Calculated properties

compound, space group, system, observed, theory, remark, computed Eg^dir [eV]
hexagonal diamond Si, -, "(0001) biaxial strain, ε = +3.6%", "unstrained Si (phase not stated): smallest direct gap = 3.45 eV (5 K, at Γ point)", GW (G0W0 from LDA), -, 0.914
Sn2CSi5, Cmm2, at 4 GPa, -, PBE0, "doubtful: the k-points may have missed a band edge, or a crossing of bands", 0.434
B1 INa, -, "(001) biaxial strain, ε = -1.2%", unstrained INa (Fm-3m): band gap = 5.9 eV, GGA-PBEsol, -, 3.643
O₃ScY, "R3c, rhombohedral", "ε_[0001] = -0.75%, uniaxial", -, WC, -, 4.447
defect chalcopyrite CdGa₂Se₄, "I-4, tetragonal", "(001) biaxial strain, ε = -2%", unstrained CdGa2Se4 (I-4): smallest direct gap = 2.41 eV (optical absorption), HSE06@PBE, -, 2.252
CO₄Si, "I4₁md, tetragonal", "ε_[110] = +2.4%, uniaxial", -, HSE06@PBE, -, 7.000
ordered Cd₀.₅Zn₀.₅S, "Ima2, orthorhombic", "(100) biaxial strain, ε = -1.5%", -, HSE06@PBE, -, 2.413
CdPbSTe, "R3m, rhombohedral", -, -, HSE06, -, 1.441
BePb2S2Se, P3m1, on the lattice of BeCd2S2Se, -, HSE06@PBE, -, 1.247
Br₂OTi, "P4/mmm, tetragonal", -, -, GGA-PBE, -, 0.685
wurtzite BeTe, -, "(0001) biaxial strain, ε = -1.5%", unstrained BeTe (F-43m): smallest direct gap = 4.1 eV (298 K), GW (G0W0 from PBEsol), -, 3.878
ordered Na₀.₅Li₀.₅SbF₆, "R-3m, rhombohedral", -, -, HSE06@PBE, -, 7.390
SnSiS4, P-4m2, -, -, GW (G0W0 from PBE), -, 2.700
ordered Zr₀.₅Hf₀.₅O₂, "P2₁/c, monoclinic", "ε_[001] = -0.75%, uniaxial", -, optB88-vdW, -, 3.655
ordered Si₀.₅Ge₀.₅, "Cm, monoclinic", -, -, GGA-PBE, -, 1.019
Cd4Zn4S7Se, P3m1, -, -, HSE06@PBE, -, 2.095
ordered W₀.₇₅Mo₀.₂₅Se₁.₅Te₀.₅, "Pmm2, orthorhombic", -, -, GW (G0W0 from PBE), -, 1.119
α-GeS, -, "(100) biaxial strain, ε = +1.2%", "unstrained GeS (Pnma): smallest direct gap = 1.7 eV (single crystal, 20 K, photoreflectance)", HSE06@PBE, -, 2.046
ordered AlSb₀.₅As₀.₅, "R3m, rhombohedral", "(0001) biaxial strain, ε = -1.6%", -, HSE06@PBE, -, 1.046
ordered Sr₀.₅Ca₀.₅HfO₃, "Imm2, orthorhombic", -, -, PBE0@PBE, -, 6.735
Sc2GeHfO6, R-3, at 3 GPa, -, PBE0+D3(BJ), -, 4.745
KBiTi2O6, Fm-3m, at 4 GPa, "K0.5Bi0.5TiO3 (alloy, P4mm) at ambient pressure: optical gap = 3.01 eV (ceramic, direct, (αhν)^2 plot, UV-visible Tauc plot)", GGA-PBE, -, 1.734
Ga3P2As, P3m1, at 8 GPa, -, HSE06@PBE, -, 2.431
ordered MoSe₀.₂₅Te₁.₇₅, "Pm, monoclinic", -, -, LDA, -, 0.748